r2SCAN meta-GGA predicts that Ge2Rh2Sm (P4/nmm) has a volume of 17.9 Å³ per atom.

r2SCAN0 predicts that F48In7PbSc7Sn (P1) has a volume of 15.8 Å³ per atom.

r2SCAN+rVV10 predicts that YSi3 (R-3m) has a volume of 19.9 Å³ per atom.

r2SCAN meta-GGA gives MgSe4Y2 (Fd-3m) a volume of 28.1 Å³ per atom.

r2SCAN meta-GGA predicts that O5Sb2Si (P2_1) has a volume of 18.2 Å³ per atom.

r2SCAN+rVV10 gives AsS39Ta14W6 (Pm) a volume of 19.1 Å³ per atom.

In experiments on ZrSiO4 (I41/amd), the volume is 10.93 Å³/atom (diffraction). PBE0 gives ZrSiO4 (I41/amd) a volume of 10.9 Å³ per atom.

r2SCAN meta-GGA predicts that RbNi18Al12Te2 (P4/mmm) has a volume of 13.5 Å³ per atom.